Simulation summary

Pb<sub>3</sub>VO<sub>5</sub> in I4/mcm, No. 140 / PBEsol / density: 8.753 g/cm³ / mean distance to the nearest neighbour: 2.071 Å / lattice constant a: 6.698 Å / lattice constant c: 12.73 Å / mean distance from the V site to its 4 nearest neighbours: 1.728 Å
Ba3ZrNb2O9 in P4/mmm / r2SCAN / density: 6.521 g/cm³ / mean distance to the nearest neighbour: 2.227 Å / lattice constant a: 4.130 Å / lattice constant c: 12.43 Å / mean distance from the Nb site to its 6 nearest neighbours: 2.058 Å
TiBr<sub>2</sub> in Fm-3m, No. 225 / PBEsol / density: 4.981 g/cm³ / mean distance to the nearest neighbour: 2.822 Å / lattice constant a: 6.518 Å / mean distance from the Br site to its 10 nearest neighbours: 3.084 Å; vs lab value: TiBr2 (CdI2 type, P-3m1): density 4.66 g/cm³ (X-ray diffraction)
infinite-layer SrFeO<sub>2</sub> / PBE / density: 5.383 g/cm³ / mean distance to the nearest neighbour: 2.126 Å / lattice constant a: 3.911 Å / lattice constant c: 3.539 Å / mean distance from the Sr site to its 8 nearest neighbours: 2.637 Å; vs lab value: a = 3.991, c = 3.475 Å (295 K, synchrotron powder X-ray diffraction)
TaW2HfS8 in P-6m2 / PBE+D3(BJ) / density: 7.294 g/cm³ / mean distance to the nearest neighbour: 2.457 Å / lattice constant a: 3.274 Å / lattice constant c: 24.12 Å / mean distance from the Hf site to its 6 nearest neighbours: 2.499 Å
MoO3 in Pm-3m / r2SCAN / density: 4.379 g/cm³ / mean distance to the nearest neighbour: 1.897 Å / lattice constant a: 3.793 Å / mean distance from the Mo site to its 6 nearest neighbours: 1.897 Å; vs lab value: MoO3 (molybdite, orthorhombic, Pnma): density 4.692 g/cm³ (294 K)
Cs<sub>2</sub>SnI<sub>6</sub> in Fm-3m, No. 225, [001] axis strained uniaxially by -2% / PBEsol / density: 4.961 g/cm³ / mean distance to the nearest neighbour: 3.134 Å / shortest distance from Sn to its first shell of neighbours: 2.864 Å / longest distance from Sn to its first shell of neighbours: 2.874 Å / mean transverse strain: 0.812 %
Ag<sub>8</sub>SeS<sub>3</sub> in Pm-3m, No. 221 / PBE / density: 6.943 g/cm³ / mean distance to the nearest neighbour: 2.709 Å / lattice constant a: 6.285 Å / mean distance from the Ag site to its 10 nearest neighbours: 2.974 Å
CaPd<sub>5</sub> in P6/mmm, No. 191 / LDA / density: 9.317 g/cm³ / mean distance to the nearest neighbour: 2.683 Å / lattice constant a: 5.207 Å / lattice constant c: 4.343 Å / mean distance from the Ca site to its 18 nearest neighbours: 3.262 Å; vs lab value: a = 5.147, c = 4.224 Å (diffraction)
GaSb, (001) in-plane biaxial strain of +1% / PBEsol / density: 5.511 g/cm³ / mean distance to the nearest neighbour: 2.656 Å / shortest distance from Ga to its first shell of neighbours: 2.656 Å / longest distance from Ga to its first shell of neighbours: 2.656 Å / strain normal to the (001) plane: -0.919 %; vs lab value: unstrained GaSb (cubic, F-43m): density 5.61 g/cm³
WTi<sub>3</sub>N<sub>4</sub> in P-3m1, No. 164 / LDA / density: 8.411 g/cm³ / mean distance to the nearest neighbour: 2.115 Å / lattice constant a: 2.850 Å / lattice constant c: 10.76 Å / mean distance from the Ti site to its 6 nearest neighbours: 2.113 Å
LiPSe<sub>2</sub> in P4/mmm, No. 123 / PBE / density: 4.450 g/cm³ / mean distance to the nearest neighbour: 2.598 Å / lattice constant a: 3.750 Å / lattice constant c: 5.197 Å / shortest distance from Li to another atom: 2.598 Å
Sc<sub>2</sub>B<sub>3</sub>N<sub>5</sub> in C2, No. 5 / PBEsol / density: 3.692 g/cm³ / mean distance to the nearest neighbour: 1.608 Å / lattice constant a: 7.490 Å / lattice constant b: 4.984 Å / lattice constant c: 5.199 Å / β of the conventional cell: 116.9 °
WNbC in P3m1 / PBEsol / density: 12.32 g/cm³ / mean distance to the nearest neighbour: 2.131 Å / lattice constant a: 3.075 Å / lattice constant c: 4.753 Å / mean distance from the W site to its 3 nearest neighbours: 2.114 Å
Sc2LuAlO6 in R3 / PBE / density: 5.549 g/cm³ / mean distance to the nearest neighbour: 2.009 Å / lattice constant a: 5.315 Å / lattice constant c: 14.23 Å / mean distance from the Lu site to its 3 nearest neighbours: 2.148 Å
Mn<sub>3</sub>NiN in Pm-3m, No. 221, [001] axis strained uniaxially by +0.75% / PBEsol / density: 7.577 g/cm³ / mean distance to the nearest neighbour: 2.019 Å / shortest distance from Mn to its first shell of neighbours: 1.861 Å / longest distance from Mn to its first shell of neighbours: 1.879 Å / mean transverse strain: -0.182 %
SrZnF<sub>4</sub> in P4/mmm, No. 123 / PBEsol / density: 4.875 g/cm³ / mean distance to the nearest neighbour: 2.276 Å / lattice constant a: 3.766 Å / lattice constant c: 5.500 Å / mean distance from the Zn site to its 8 nearest neighbours: 2.247 Å
C15 HfZn2 in Fd-3m / PBEsol / density: 10.86 g/cm³ / mean distance to the nearest neighbour: 2.704 Å / lattice constant a: 7.232 Å / mean distance from the Zn site to its 6 nearest neighbours: 2.557 Å; vs lab value: a = 7.32 Å (experimental value quoted from Drašner and Blažina)
Hf<sub>3</sub>TiS<sub>8</sub> in P-4m2, No. 115 / PBE / density: 5.830 g/cm³ / mean distance to the nearest neighbour: 2.503 Å / lattice constant a: 4.339 Å / lattice constant c: 12.70 Å / mean distance from the Ti site to its 4 nearest neighbours: 2.466 Å
LaPt in Cmcm / PBEsol / density: 11.40 g/cm³ / mean distance to the nearest neighbour: 3.005 Å / lattice constant a: 3.942 Å / lattice constant b: 10.98 Å / lattice constant c: 4.493 Å / mean distance from the Pt site to its 9 nearest neighbours: 3.052 Å; vs lab value: a = 3.974, b = 11.037, c = 4.558 Å (on the paper's own axes)
B2 LaMg in Pm-3m / PBEsol / density: 4.538 g/cm³ / mean distance to the nearest neighbour: 3.385 Å / lattice constant a: 3.909 Å / mean distance from the Mg site to its 8 nearest neighbours: 3.385 Å; vs lab value: a = 3.96 Å (CsCl type, 298 K)
YSc<sub>3</sub>Ga<sub>3</sub>N<sub>7</sub> in R3m, No. 160 / PBEsol / density: 5.795 g/cm³ / mean distance to the nearest neighbour: 2.197 Å / lattice constant a: 3.153 Å / lattice constant c: 53.00 Å / mean distance from the Ga site to its 6 nearest neighbours: 2.171 Å
ZrGe<sub>2</sub>N<sub>4</sub> in R3m, No. 160 / PBEsol / density: 6.118 g/cm³ / mean distance to the nearest neighbour: 1.973 Å / lattice constant a: 6.028 Å / mean distance from the Zr site to its first shell of neighbours: 2.112 Å
Si in Ia-3 / PBE / density: 2.526 g/cm³ / mean distance to the nearest neighbour: 2.334 Å / lattice constant a: 6.660 Å / shortest distance from Si to another atom: 2.334 Å; vs lab value: density 2.559 g/cm³ (Si-III (gamma), cubic, metastable, after pressure release), a = 6.636 Å (bc8)
LuScCl<sub>6</sub> in R3, No. 146 / PBE+D3(BJ) / density: 3.346 g/cm³ / mean distance to the nearest neighbour: 2.505 Å / lattice constant a: 6.491 Å / lattice constant c: 17.65 Å / mean distance from the Lu site to its 6 nearest neighbours: 2.588 Å
Cr<sub>3</sub>MnAs<sub>4</sub> in P2/m, No. 10 / PBEsol / density: 6.984 g/cm³ / mean distance to the nearest neighbour: 2.474 Å / lattice constant a: 5.457 Å / lattice constant b: 3.579 Å / lattice constant c: 6.216 Å / β of the conventional cell: 90.03 °
FeSb<sub>2</sub> in Pnnm, No. 58 / PBE / density: 8.026 g/cm³ / mean distance to the nearest neighbour: 2.574 Å / lattice constant a: 5.752 Å / lattice constant b: 6.508 Å / lattice constant c: 3.309 Å / mean distance from the Fe site to its 6 nearest neighbours: 2.576 Å; vs lab value: density 8.27 g/cm³ (marcasite, from X-ray cell), a = 5.828, b = 6.533, c = 3.196 Å (300 K, synchrotron powder diffraction, on the paper's own axes)
C40 VSi2 in P6422 / PBE / density: 4.642 g/cm³ / mean distance to the nearest neighbour: 2.489 Å / lattice constant a: 4.567 Å / lattice constant c: 6.363 Å / shortest distance from V to another atom: 2.506 Å; vs lab value: density 4.7 g/cm³ (hexagonal), a = 4.562, c = 6.359 Å (hexagonal, CrSi2 type)
wolframite-type ScTaO<sub>4</sub> in P2/c, No. 13 / PBE / density: 6.734 g/cm³ / mean distance to the nearest neighbour: 1.965 Å / lattice constant a: 4.833 Å / lattice constant b: 5.749 Å / lattice constant c: 5.147 Å / β of the conventional cell: 91.36 °
Ru2CSi in P21 / PBEsol / density: 8.476 g/cm³ / mean distance to the nearest neighbour: 2.092 Å / lattice constant a: 4.445 Å / lattice constant b: 4.597 Å / lattice constant c: 4.698 Å / β of the conventional cell: 98.61 °
SrTe<sub>2</sub> in Pa-3, No. 205 / PBE / density: 4.538 g/cm³ / mean distance to the nearest neighbour: 2.985 Å / lattice constant a: 7.946 Å / mean distance from the Sr site to its 6 nearest neighbours: 3.366 Å
SrCa2MgSi2 in Pmn21 / PBE / density: 2.399 g/cm³ / mean distance to the nearest neighbour: 2.873 Å / lattice constant a: 4.728 Å / lattice constant b: 7.719 Å / lattice constant c: 9.417 Å / mean distance from the Si site to its first shell of neighbours: 3.116 Å